When a (100)-oriented VHfO4 surface (P-42_1m) (slab thickness = 7.0 Å) is calculated with GGA-PBEsol, the work function Φ is 4.8 eV.

We ran GGA-PBE on a neutral K interstitial in K2PdC2 (P-3m1) (30-atom cell) and found that its maximum host-atom displacement is 0.682 Å.

We ran GGA-PBEsol on the (11-20) surface of Mg2ZnS3 (P-3m1) (3.6 Å film) and found that its surface energy per unit area is 0.6 J m-2.

When a neutral O vacancy (site 4 of 4) in GeSiO4 (Pc) (24-atom cell) is calculated with HSE06@PBE, the computed largest gap near EF is 6.139 eV and the computed energy separation between the highest filled and lowest empty states is 6.139 eV.

When NbTaAsP (Imm2) is calculated with GGA-PBE, the DOS within ~0.2 eV of EF is 0.147 states/eV per atom.

We ran MACE-MPA-0 (machine-learned potential) on rutile TiO2 (P42/mnm) and found that its V/N is 11 Å^3/atom. Experiment gives TiO2 (P42/mnm) a volume of 10.39 Å³/atom (300 K, diffraction).

We ran PET-OMAD-S (machine-learned potential) on SnGeSi4 (C222_1) and found that its V/N is 22 Å^3/atom.

We ran PBE+D3(BJ) on a neutral S vacancy in GaInSSe (R3m) (relative to the pure elements, supercell of 28 atoms) and found that its formation energy is 3.4 eV.

When the (0001) surface of SnO2 (P3221) (6.3 Å film) is calculated with HSE, the computed energy band gap is 2.9 eV. In the lab, bulk SnO2 (phase not stated) shows a band gap of 3.6 eV (bulk, approximate).

We ran HSE06@PBE on a two-dimensional (2D) nanosheet of ZrHfO3Te (Pmm2) (1-layer-thick film) (remark: doubtful) and found that its EA is 3.8 eV.

When MgAlInS4 (Imma) is calculated with r²SCAN, the hole conductivity effective mass (directional harmonic mean) is 0.848 m_0.

We ran GGA-PBEsol on MoWO4 (Pc) and found that its DOS within ~0.4 eV of EF is 0.223 states/eV per atom.

We ran GGA-PBEsol on Ga at the Al position in Al2CaSi2 (P-3m1) (Ga doping level: 25%) and found that its DOS within ~0.4 eV of EF is 0.163 states/eV per atom.

We ran PET-OMat-S (machine-learned potential) on a (100)-oriented MnP-type NiSi surface (Pnma) (slab thickness = 5.2 Å) and found that its surface energy per unit area is 2.0 J m-2.

When GaLiSiO4 (C2/m) is calculated with r²SCAN, the a-axis length is 9.816 Å, the length of lattice vector b is 5.644 Å and the cell parameter along the c axis is 4.754 Å.

When a neutral N self-interstitial in AlGaN2 (R-3m) (simulation box of 32 atoms) is calculated with GGA-PBE, the net magnetic moment of the simulation cell (spin only) is 0.990 Bohr magnetons and the maximum spin magnetic moment on a single atom is 0.245 Bohr magnetons.

We ran r²SCAN on a neutral Ba vacancy in SnTiBa2O6 (Fm-3m) (simulation box of 30 atoms) (remark: doubtful) and found that its net magnetic moment of the simulation cell (spin only) is 2 Bohr magnetons.

When a two-dimensional (2D) nanosheet of SnGe2Bi3Sb3Se12 is calculated with GGA-PBEsol, the mean NN distance is 2.785 Å, the thickness excluding van der Waals radii is 10.46 Å, the a-axis length is 6.959 Å, the average nearest-neighbor distance around Ge (CN = 3) is 2.597 Å and the average nearest-neighbor distance around Sn (CN = 3) is 2.799 Å.

We ran PBE+D3(BJ) on a neutral Sn vacancy in Sn2Li5 (R-3m) (simulation box of 28 atoms) and found that its DOS within ~0.4 eV of EF is 0.228 states/eV per atom.

When Si3GeN4O2 (P1) is calculated with DFT-LDA (remark: doubtful: it includes the strain energy of another functional's geometry), the energy of mixing ΔE_mix (reference states: Ge2N2O and Si2N2O, both in space group Cmc21) is -0.051 meV atom⁻¹.

When a neutral Sb vacancy (next to 1 Al and 3 In) in Al2Ga2InSb5 (Cm) (relative to the pure elements, supercell of 30 atoms) is calculated with GGA-PBE (remark: doubtful), the formation energy is 1.7 eV.

When the (010) surface of Mo3Al (Immm) (4.4 Å film) is calculated with GGA-PBE, the surface energy per unit area is 2.3 J m-2.

We ran MACE-MPA-0+D3(BJ) (machine-learned potential) on a sheet of AsSbCl3I3 (P3) (2 layers) and found that its cleaving energy is 0.2 J m-2.

When a (110)-oriented Mo2WNb2 surface (C2/m) (slab thickness = 8.5 Å) is calculated with GGA-PBEsol, the work function Φ is 4.2 eV.